First-principles data

crystal & symmetry & system & theory & remark & result & experimental value \\
\hline
Au3NbTe4 & P-43m, #215 & magnesium replacing gold (Mg_Au), 1 in every 12 substituted & AM05 & - & calculated largest gap near E_F 0.687 eV; calculated HOMO-LUMO energy gap ΔE_HL 0.000 eV & - \\
Ga9Al16Pb2P18As9 & Cm, #8 & distant dopant pair & HSE06 & - & calculated largest gap near E_F 1.161 eV & - \\
La3LuO6 & R-3, #148 & neutral oxygen monovacancy (V_O) (site 1 of 2), supercell of 40 atoms & r2SCAN+rVV10 & - & calculated largest gap near E_F 3.002 eV; calculated HOMO-LUMO energy gap ΔE_HL 1.105 eV & - \\
NaAlP2Se6 & - & As substituting for P in a sheet, 25% As & evGW0@r2SCAN & - & calculated largest gap near E_F 4.075 eV; calculated HOMO-LUMO energy gap ΔE_HL 4.075 eV & - \\
La2SnI2 & P-3m1, #164 & - & HSE06+D3(BJ) & - & calculated largest gap near E_F 0.436 eV; calculated HOMO-LUMO energy gap ΔE_HL 0.436 eV & - \\
BaCaAs2 & P-6m2 & Ge substituting for As, 1 in 16 & SCAN0 & doubtful & calculated largest gap near E_F 0.655 eV; calculated HOMO-LUMO energy gap ΔE_HL 0.655 eV & - \\
Sr5CaO6 & C2/m, #12 & sulfur replacing oxygen (S_O) (site 2 of 2), 1 in every 24 substituted & evGW@r2SCAN & - & calculated largest gap near E_F 5.200 eV; calculated HOMO-LUMO energy gap ΔE_HL 5.200 eV & - \\
ordered Mg0.4Cd0.6Te & Cm, #8 & - & HSE06 & - & calculated largest gap near E_F 2.142 eV; calculated HOMO-LUMO energy gap ΔE_HL 2.142 eV & Mg0.4Cd0.6Te (alloy, F-43m): band gap = 2.35 eV (film, 5 K) \\
Si2Se & - & neutral silicon on the selenium site (Si_Se) in a sheet, supercell of 24 atoms & optPBE-vdW & - & calculated largest gap near E_F 0.365 eV; calculated HOMO-LUMO energy gap ΔE_HL 0.365 eV & - \\
kesterite CZTSe & - & antimony replacing copper (Sb_Cu) (site 1 of 2), 1 in every 8 substituted & HSE06 & - & calculated largest gap near E_F 0.388 eV; calculated HOMO-LUMO energy gap ΔE_HL 0.000 eV & undoped Cu2ZnSnSe4 (I-4): band gap = 1.0 eV (direct) \\
SiO2 (silicon dioxide) & P1, #1 & gold replacing silicon (Au_Si) (site 2 of 4), 1 in every 8 substituted & DD-RSH-CAM & doubtful & calculated largest gap near E_F 7.021 eV & undoped SiO2 (phase not stated): band gap = 9.0 eV (indirect) \\
ordered Ge0.125Si0.875 & P2/c, #13 & - & MS0 & - & calculated largest gap near E_F 1.212 eV; calculated HOMO-LUMO energy gap ΔE_HL 1.212 eV & - \\
Al2B3P4As & R3m, #160 & antimony replacing phosphorus (Sb_P) (next to 3 B), 1 in every 16 substituted & r2SCAN & - & calculated largest gap near E_F 0.824 eV; calculated HOMO-LUMO energy gap ΔE_HL 0.824 eV & - \\
Cs6Fe2O5 & Cm, #8 & - & PBEsol & - & calculated largest gap near E_F 1.345 eV; calculated HOMO-LUMO energy gap ΔE_HL 1.345 eV & - \\
Cs2Ag2ZrS3Se & P1 & - & B1WC & - & calculated largest gap near E_F 2.959 eV; calculated HOMO-LUMO energy gap ΔE_HL 2.959 eV & - \\
CuMnGaS3 & P1, #1 & - & DD-RSH-CAM & - & calculated largest gap near E_F 2.398 eV; calculated HOMO-LUMO energy gap ΔE_HL 2.398 eV; largest local magnetic moment (spin contribution) 4.441 μB & - \\
cubic hafnium(IV) nitride & I-43d, #220 & copper replacing hafnium (Cu_Hf), 1 in every 12 substituted & LDA & - & calculated largest gap near E_F 0.811 eV; calculated HOMO-LUMO energy gap ΔE_HL 0.000 eV & undoped Hf3N4 (cubic Th3P4 type, I-43d): band gap = 1.8 eV (nearly direct; spectroscopy combined with theory, soft X-ray spectroscopy) \\
MnBiNbO5 & P1, #1 & - & HSE06 & - & calculated largest gap near E_F 3.885 eV; calculated HOMO-LUMO energy gap ΔE_HL 3.885 eV; largest local magnetic moment (spin contribution) 4.386 μB & - \\
ordered LiInS0.5Te1.5 & C2, #5 & neutral sulfur on the tellurium site (S_Te) (site 1 of 2), supercell of 32 atoms & HSE06 & - & calculated largest gap near E_F 2.237 eV; calculated HOMO-LUMO energy gap ΔE_HL 2.237 eV & - \\
Cu2CrGaO4 & C2/m, #12 & nickel replacing copper (Ni_Cu), 1 in every 8 substituted & HSE06 & doubtful & calculated largest gap near E_F 1.878 eV & CuGa0.5Cr0.5O2 (alloy, rhombohedral delafossite, R-3m): optical gap = 3.13 eV (film, 300 K, UV-Vis transmittance) \\
ZnBiInS4 & Imma, #74 & - & HSE06 & - & calculated largest gap near E_F 1.242 eV; calculated HOMO-LUMO energy gap ΔE_HL 1.242 eV & - \\
ordered In0.375Ga0.25Al0.375As & P222, #16 & neutral arsenic on the aluminum site (As_Al) (site 2 of 2), supercell of 32 atoms & HISS & - & calculated largest gap near E_F 0.416 eV; calculated HOMO-LUMO energy gap ΔE_HL 0.380 eV & - \\
Cu2CdSiSe4 & Pmn21, #31 & mercury replacing cadmium (Hg_Cd), 1 in every 4 substituted & TASK & - & calculated largest gap near E_F 1.067 eV; calculated HOMO-LUMO energy gap ΔE_HL 1.067 eV & - \\
NaIrS2 & P-3m1 & neutral Li interstitial, 36-atom cell & HSE06 & - & calculated largest gap near E_F 2.157 eV; calculated HOMO-LUMO energy gap ΔE_HL 0.000 eV & - \\
ZrSiO4 (zirconium orthosilicate) & I41/amd, #141 & lithium replacing zirconium (Li_Zr), 1 in every 6 substituted & PBE0 & - & calculated largest gap near E_F 5.099 eV; calculated HOMO-LUMO energy gap ΔE_HL 0.000 eV; total spin magnetic moment of the cell 3 μB; largest local magnetic moment (spin contribution) 0.390 μB & undoped ZrSiO4 (I41/amd): band gap = 7.1 eV (estimate from synchrotron-excited luminescence spectra) \\
Ag2O3 (disilver trioxide) & Fdd2, #43 & - & r2SCAN & - & calculated largest gap near E_F 0.707 eV; calculated HOMO-LUMO energy gap ΔE_HL 0.707 eV & - \\
AgVF6 & R-3 & - & MGGAC & - & calculated largest gap near E_F 1.156 eV; calculated HOMO-LUMO energy gap ΔE_HL 1.156 eV & - \\
RbAuF6 & R-3, #148 & neutral interstitial fluorine (F_i), supercell of 24 atoms & HSEsol & - & calculated largest gap near E_F 3.755 eV; calculated HOMO-LUMO energy gap ΔE_HL 3.755 eV; total spin magnetic moment of the cell 1 μB; largest local magnetic moment (spin contribution) 0.760 μB & - \\
ferroelectric lithium tantalate & R3c, #161 & beryllium replacing lithium (Be_Li), 1 in every 8 substituted & HSE06 & doubtful: the k-mesh, or the interpolation on it, may be too coarse & calculated largest gap near E_F 4.746 eV; total spin magnetic moment of the cell 1 μB; largest local magnetic moment (spin contribution) 0.159 μB & undoped LiTaO3 (R3c): band gap = 4.7 eV \\
TiPbO4 & I41md, #109 & - & SOGGA & - & calculated largest gap near E_F 1.006 eV; calculated HOMO-LUMO energy gap ΔE_HL 1.006 eV & - \\
Al6AsSb5 & Cm & Te substituting for Sb (site 4 of 5), 1 in 30 & vdW-DF-cx & - & calculated largest gap near E_F 0.964 eV; calculated HOMO-LUMO energy gap ΔE_HL 0.000 eV & - \\
In4GaAl2P7 & Imm2 & neutral Ga-on-Al antisite (site 1 of 2), 28-atom cell & DD-r2SCANH & - & calculated largest gap near E_F 2.094 eV; calculated HOMO-LUMO energy gap ΔE_HL 2.094 eV & - \\